Simulation summary

1. BiInO3 (R3c): r²SCAN static permittivity 31; vs observed: BiInO3 (Pnma): static permittivity = 45 (film, impedance analyser)
2. ordered MgS0.4Te0.6 (I-4m2), sheared by +5.4% between the [110] and [001] axes: r²SCAN static permittivity 7
3. LiMgP (R-3m): GGA-PBEsol static permittivity 11
4. CsAlS2 (C2/c): r²SCAN static permittivity 7